Q: What does MACE-MPA-0+D3(BJ) (machine-learned potential) give for MgGeN2 (#166)?
A: The volume per atom is 9.6 Å³ per atom.

Task: estimate the DFT-PBEsol result for TiV2NbO8 (Pm) (+1% biaxial strain in the (010) plane).
Answer: density of states N(E) averaged over approximately EF ± 0.4 eV 0.382 states/eV per atom, spin polarisation of the electronic states near the Fermi level 78.51 %, largest local spin magnetic moment μ_spin 1.284 μB, strain energy per atom 2.002 meV atom⁻¹ and half-trace of the in-plane stress tensor (compression negative) 2.102 GPa

Measurements on PdSi (Pnma) find a volume of 14.51 Å³/atom (diffraction).
Task: estimate the DFT-r2SCAN result for orthorhombic PdSi.
Answer: volume per atom 14.8 Å³ per atom

Task: estimate the DFT (LDA) result for FeNi2Te4 (Fd-3m).
Answer: ΔHf -0.02 eV/atom

When unstrained SnO (P4/nmm) is measured, the volume is 18.13 Å³/atom (296 K, diffraction).
Q: What does PBE+D3(BJ) give for tetragonal SnO (biaxially strained by -0.75% in the (001) plane)?
A: The volume per atom is 17.3 Å³ per atom.

Experiment gives GdRu2Ge2 (I4/mmm) a = 4.231, c = 9.895 Å (CeAl2Ga2 type).
Q: What does DFT-PBEsol give for GdRu2Ge2 (#139)?
A: The calculated density is 9.591 g/cm³, the mean nearest-neighbour distance is 2.581 angstrom, the unit-cell parameter a is 4.212 angstrom, the length of lattice vector c is 9.850 angstrom and the mean distance between the ruthenium site and the 4 closest atoms is 2.416 angstrom.

Q: What does LAK give for a 2D sheet of GeSe (-1.6% in-plane uniaxial strain perpendicular to the shortest lattice vector) (remark: doubtful)?
A: The electron affinity χ is 3.67 eV.

Q: What does DFT-r2SCAN give for NaSr2OsS6 (#225)?
A: The density of states N(E) averaged over approximately EF ± 0.2 eV is 0.869 states/eV per atom.

Task: estimate the DFT-PBE result for La2Mn3Ge2Si4 (#63).
Answer: volume per atom 18.7 Å³ per atom

Q: What does DFT-PBEsol give for Sc2AgTiN4 (#187) (biaxially strained by -1.5% in the (0001) plane)?
A: The density of states N(E) averaged over approximately EF ± 0.2 eV is 0.152 states/eV per atom, the strain energy per atom is 6.586 meV atom⁻¹ and the half-trace of the in-plane stress tensor (compression negative) is -5.458 GPa.

Task: estimate the MACE-MPA-0 (machine-learned potential) result for Cd2Mg2S3Te (#156).
Answer: ΔHf -0.94 eV/atom

In experiments on WS2 (single layer, P63/mmc), the hole mass is 0.39 m_e (monolayer, film, 300 K, parabolic fit of ARPES bands).
Q: What does PBE+D3(BJ) give for 3R-WS2 (R3m) (-1.2% biaxial strain in the (0001) plane)?
A: The harmonic mean of the directional hole effective masses is 0.672 mₑ, the strain energy per atom is 4.995 meV atom⁻¹ and the half-trace of the in-plane stress tensor (compression negative) is -3.790 GPa.

Task: estimate the DFT-PBEsol result for ZnC2Se2 (#7) (biaxially strained by -2.4% in the (010) plane).
Answer: strain energy per atom 7.755 meV atom⁻¹ and half-trace of the in-plane stress tensor (compression negative) -3.074 GPa

Q: What does PBE+D3(BJ) give for BiIr2NbS8 (#31) (biaxially strained by -1% in the (001) plane)?
A: The strain energy per atom is 2.469 meV atom⁻¹ and the half-trace of the in-plane stress tensor (compression negative) is -2.006 GPa.

Task: estimate the DFT-PBEsol result for RbOs2O6 beta-pyrochlore (biaxially strained by -2.25% in the (001) plane).
Answer: density of states N(E) averaged over approximately EF ± 0.4 eV 0.597 states/eV per atom, strain energy per atom 12.21 meV atom⁻¹ and half-trace of the in-plane stress tensor (compression negative) -5.846 GPa

Q: What does optB88-vdW give for Nb8CN7 (C2/m) (-0.5% uniaxial strain along [100])?
A: The density of states N(E) averaged over approximately EF ± 0.4 eV is 0.283 states/eV per atom.